{"compound": "Mn3Sn", "space_group": "P63/mmc", "method": "DFT (PBEsol)", "bulk modulus B_0 [GPa]": 167, "experimental value": "bulk modulus = 64.5 GPa (hexagonal kagome, antiferromagnetic, single crystal, 300 K, resonant ultrasound spectroscopy)"}
{"compound": "monoclinic CsSbSe₂", "space_group": "#14", "system": "geometry: r2SCAN-rVV10", "method": "G₀W₀@PBE", "calculated minimum direct band gap [eV]": 2.42}
{"compound": "cubic Sr", "space_group": "#225", "method": "PBE0", "average volume per atom [Å^3/atom]": 55.7, "experimental value": "volume = 56.32 Å³/atom (diffraction)"}
{"compound": "half-Heusler HfPdSn", "method": "vdW-DF-cx", "ΔE_f [eV/atom]": -0.72}
{"compound": "alpha-NiS", "space_group": "P63/mmc", "method": "DFT (PBE)", "magnetization M [Bohr magnetons per atom]": 0.00}
{"compound": "cubic CaF₂", "space_group": "#225", "method": "PBE0", "average volume per atom [Å^3/atom]": 13.6, "experimental value": "volume = 13.59 Å³/atom (diffraction)"}
{"compound": "rhombohedral K₂Mg(CO₃)₂", "space_group": "#166", "method": "r2SCAN meta-GGA", "single-crystal elastic constant C33 [GPa]": 64.0, "single-crystal elastic constant C44 [GPa]": 10.0, "single-crystal elastic constant C66 [GPa]": 61.8}
{"compound": "δ-NbNi₃", "method": "PBE0", "cell parameter a [Å]": 4.219, "lattice parameter b [Å]": 5.025, "lattice parameter c [Å]": 4.502, "experimental value": "a = 4.25, b = 5.11, c = 4.54 Å (diffraction, on the paper's own axes)"}
{"compound": "monoclinic TaNi₃", "space_group": "#11", "method": "RPBE", "cell parameter a [Å]": 4.580, "lattice parameter b [Å]": 5.166, "lattice parameter c [Å]": 8.718, "lattice parameter β [degrees]": 100.82, "experimental value": "a = 4.532, b = 5.125, c = 8.632 Å (quoted cell, on the paper's own axes)"}
{"compound": "α-AlH₃", "method": "PET-OMATPES (a learned potential that was trained on r2SCAN), at its own relaxed structure and not DFT's", "average volume per atom [Å^3/atom]": 8.3, "experimental value": "AlH3 (Pnnm): volume = 9.52 Å³/atom (293 K, diffraction)"}
{"compound": "orthorhombic LaNi", "space_group": "#63", "method": "r2SCAN+rVV10", "binding energy per atom relative to free atoms [eV/atom]": 4.82}
{"compound": "YbP", "space_group": "Fm-3m", "method": "r2SCAN meta-GGA", "remark": "in its own antiferromagnetic order", "magnetization M [Bohr magnetons per atom]": 0.00}
{"compound": "orthorhombic Bi₂Ga₄O₉", "space_group": "#55", "method": "BEEF-vdW", "bulk modulus B_0 [GPa]": 82, "experimental value": "bulk modulus = 102 GPa (synchrotron powder XRD in diamond anvil cell)"}
{"compound": "triclinic CuWO₄", "space_group": "#2", "method": "rev-vdW-DF2", "average volume per atom [Å^3/atom]": 11.3, "experimental value": "volume = 11.10 Å³/atom (diffraction)"}
{"compound": "B1 SrSe", "method": "r2SCAN+D3", "ΔE_f [eV/atom]": -2.41, "experimental value": "formation enthalpy = -385.8 kJ/mol, or -1.999 eV/atom (298 K)"}
{"compound": "claudetite I (As₂O₃)", "method": "optB88-vdW", "average volume per atom [Å^3/atom]": 15.9, "experimental value": "volume = 15.41 Å³/atom (diffraction)"}